Simulation summary

Calculations on Sc4InN5 [Immm] with DFT-PBE yield a volume of 11.8 Å³/atom.
Calculations on InCu3O2 [R-3m] with DFT (r2SCAN) yield a volume of 15.7 Å³/atom.
Calculations on α-quartz germanium dioxide [P3221] with rigid-ion Morse (force field) yield a volume of 16.6 Å³/atom. As measured, it has a volume of 13.53 Å³/atom (diffraction).
With DFT-PBEsol, we obtain for Zn2SeTe [R3m] a volume of 25.1 Å³/atom.
Calculations on Ge5C3 [P-43m] with PET-OMat-S (machine-learned potential) yield a volume of 14.7 Å³/atom.
Calculations on HfZrSe4 [C2/m] with r2SCAN+D3(BJ) yield a volume of 25.3 Å³/atom.
Calculations on SnGe2Se3 [P3m1] with SevenNet-l3i5 (machine-learned potential) yield a volume of 25.3 Å³/atom.
Calculations on Mo6CoNiB6 [C2/m] with MACE-MPA-0 (machine-learned potential) yield a volume of 10.3 Å³/atom.